Calculated properties

AuBe5-type ZrNi5 (space group F-43m)
functional: PBE+D3
E_f: -0.34 eV atom⁻¹
expt.: formation enthalpy = -210 kJ/mol